Q: What does GGA-PBE give for GaAl2N3 [P3m1]?
A: The volume per atom is 11.0 Å^3/atom.

Q: What does LAK give for zinc-blende mercury telluride?
A: The volume per atom is 38.0 Å^3/atom.
As measured, HgTe (F-43m) has a volume of 33.70 Å³/atom (diffraction).

Task: estimate the GGA-PBEsol result for Ga4PAs2Sb [Pm].
Answer: volume per atom 24.0 Å^3/atom

Task: estimate the PET-OMat-S (machine-learned potential) result for Li2CrF6 [P42/mnm] (+1% uniaxial strain along [001]).
Answer: volume per atom 10.9 Å^3/atom
Measurements on unstrained Li2CrF6 (P21/c) find a volume of 10.38 Å³/atom (diffraction).

Q: What does GGA-PBE give for tetragonal Pt-Cu compound PtCu2 [#139]?
A: The volume per atom is 13.2 Å^3/atom.

Task: estimate the GGA-PBEsol result for monoclinic As2Sb2Se3Te3 [#12].
Answer: volume per atom 27.6 Å^3/atom

Task: estimate the GGA-PBEsol result for orthorhombic ZnBiS (zinc bismuth sulfide) [#62].
Answer: volume per atom 26.4 Å^3/atom

Q: What does GGA-PBE give for trigonal ordered Hg0.25Zn0.75S [#156] (+0.75% biaxial strain in the (0001) plane)?
A: The volume per atom is 22.0 Å^3/atom.

Task: estimate the SCAN result for rhombohedral ordered Ge0.25Si0.75 [#160] (at 1.5 GPa).
Answer: volume per atom 20.3 Å^3/atom

Task: estimate the PET-OMat-S (machine-learned potential) result for rhombohedral PtNi3Si4 (platinum nickel silicide) [#146] (-3% biaxial strain in the (0001) plane).
Answer: volume per atom 12.1 Å^3/atom

Q: What does r2SCAN meta-GGA give for rock-salt germanium monosulfide [#225]?
A: The volume per atom is 19.6 Å^3/atom.
Experimentally, GeS (Pnma) has a volume of 20.48 Å³/atom (diffraction).

Task: estimate the GGA-PBE result for CsCl-type NiZr.
Answer: volume per atom 16.5 Å^3/atom
Experimentally, NiZr (Cmcm) has a volume of 16.65 Å³/atom (diffraction).

Task: estimate the PET-OMat-S (machine-learned potential) result for cubic CsSnBr3 [Pm-3m] (+2% uniaxial strain along [110]).
Answer: volume per atom 41.4 Å^3/atom

Task: estimate the revPBE result for orthorhombic Pt-Sn compound PtSn4 [#68] (+2% biaxial strain in the (001) plane).
Answer: volume per atom 26.2 Å^3/atom
Experiment gives unstrained PtSn4 (Ccce) a volume of 23.39 Å³/atom (diffraction).

Task: estimate the revPBE result for BaSrTi2O6 [P4/mmm] (-2.4% biaxial strain in the (100) plane).
Answer: volume per atom 12.4 Å^3/atom

Q: What does GGA-PBEsol give for CuAl4 [I4/mmm]?
A: The volume per atom is 15.0 Å^3/atom.

Task: estimate the GGA-PBEsol result for monoclinic Li2Ag3F6 (lithium silver fluoride) [#12].
Answer: volume per atom 12.0 Å^3/atom

Task: estimate the GGA-PBEsol result for hexagonal dinickel germanide [#194].
Answer: volume per atom 11.4 Å^3/atom

Q: What does MACE-MPA-0 (machine-learned potential) give for tetragonal Ca2O8TeW [#82] (-1% biaxial strain in the (100) plane)?
A: The volume per atom is 13.6 Å^3/atom.

Q: What does PET-MAD-S 1.6 (machine-learned potential) give for TiWSn4 [Fdd2] (+4.5% biaxial strain in the (001) plane)?
A: The volume per atom is 22.4 Å^3/atom.

Q: What does PET-MAD-S 1.6 (machine-learned potential) give for rhombohedral C2Pb2Si [#160] (remark: doubtful: it relaxed to a cell whose proportions differ from the given one's by over 8%)?
A: The volume per atom is 21.3 Å^3/atom.

Q: What does GGA-PBE give for trigonal ordered Ga0.5Al0.5N [#156] (+2% biaxial strain in the (0001) plane)?
A: The volume per atom is 11.5 Å^3/atom.

Q: What does GGA-PBEsol give for YSc2InN4 [Cm]?
A: The volume per atom is 12.3 Å^3/atom.

Q: What does GFN1-xTB (tight binding) give for rhombohedral ordered Ge0.7Si0.3 [#160]?
A: The volume per atom is 23.6 Å^3/atom.

Q: What does GGA-PBEsol give for rhombohedral O6SiSnZn2 [#146]?
A: The volume per atom is 10.2 Å^3/atom.

Q: What does GGA-PBE give for tetragonal HNNi2 [#115] (at 8 GPa)?
A: The volume per atom is 8.1 Å^3/atom.

Q: What does r2SCAN meta-GGA give for orthorhombic ordered GaP0.75As0.25 [#38] (+2.25% uniaxial strain along [100])?
A: The volume per atom is 21.1 Å^3/atom.

Task: estimate the GGA-PBEsol result for AuCu3Sn4 [Pmma] (-1% biaxial strain in the (001) plane).
Answer: volume per atom 19.3 Å^3/atom

Q: What does MACE-MPA-0+D3(BJ) (machine-learned potential) give for cubic niobium iron antimonide [#216]?
A: The volume per atom is 16.7 Å^3/atom.

Q: What does DFT-LDA give for cubic Mg-Ag-Cd compound Mg2AgCd [#225]?
A: The volume per atom is 18.1 Å^3/atom.

Q: What does GFN1-xTB (tight binding) give for zinc-blende copper(I) chloride (+0.75% biaxial strain in the (110) plane)?
A: The volume per atom is 21.0 Å^3/atom.
As measured, unstrained CuCl (F-43m) has a volume of 19.90 Å³/atom (diffraction).

Q: What does r2SCAN meta-GGA give for SiGe [P63/mmc]?
A: The volume per atom is 17.8 Å^3/atom.